Compound, Space group, System, Theory, Remark, Result, experiment
tetragonal La4Ni3O10, "I4/mmm, No. 139", -0.8% isotropic strain within the (001) plane, GGA-PBEsol, doubtful, magnetization M 0.01 Bohr magnetons per atom, -
trigonal MnGeN2, "P3m1, No. 156", -, SevenNet-0 (machine-learned potential), not the ground state, incompressibility 87 GPa, -
orthorhombic Hf3WO8, "Amm2, No. 38", -, DFT-LDA, doubtful, DOS within ~0.4 eV of EF 0.365 states/eV per atom, -
NbPtSi2, Pmmm, -, PET-MAD-S 1.6 (machine-learned potential), -, mean atomic volume 14.5 Å³ per atom, -
rhombohedral Mg2GeSiO6, "R3, No. 146", -2.4% isotropic strain within the (0001) plane, MACE-MPA-0+D3(BJ) (machine-learned potential), -, mean atomic volume 9.0 Å³ per atom, -
CsKH6SnO6, R3, -, GGA-PBE, doubtful, reciprocal of the direction-averaged inverse hole effective mass 3.714 m₀, -
CsCl-type MgAu, -, -, GGA-PBEsol, -, enthalpy of formation -0.60 eV/atom, -
monoclinic Si3Ge3N8, "Cc, No. 9", shear strain of +3.6% between the [001] and [010] directions, GGA-PBEsol, -, electron effective mass m* 0.38 m₀, -
tetragonal Ca2FeTaO6, "P4/mmm, No. 123", -, PET-OMat-S (machine-learned potential), without LO-TO splitting, highest-frequency Γ mode without LO–TO splitting 779 1/cm, -
Mg2Zn3O5, Imm2, -3% biaxial strain in the (010) plane, r²SCAN, -, mean atomic volume 11.5 Å³ per atom, -
Hf2ZrTi2S10, -, "sheet, uniaxially strained in-plane by +1%, normal to a shortest lattice vector", SevenNet-l3i5 (machine-learned potential), -, "energy relative to the unstrained structure 0.726 meV atom⁻¹; σ2D (uniaxial, tensile positive) 0.628 N/m", -
rock-salt GeTe, -, -, rVV10, -, mean atomic volume 28.3 Å³ per atom, volume = 26.81 Å³/atom (diffraction)
1T-HfSe2, -, -, GW (G0W0@PBE), -, calculated E_gap 0.91 eV, band gap = 1.13 eV
trigonal SnGe2Si5, "P3m1, No. 156", "(0001) plane strained biaxially by +1.6%, remaining dimensions unchanged", PBEsol+SOC, -, DOS within ~0.2 eV of EF 0.104 states/eV per atom, -
orthorhombic Zr3Ti4N7, "Immm, No. 71", -, PET-OMat-S (machine-learned potential), -, incompressibility 249 GPa, -
rutile TiO2, "P42/mnm, No. 136", -1.5% isotropic strain within the (001) plane, r²SCAN, -, min. optical phonon freq. at Γ (imag. as negative) 85.95 1/cm, -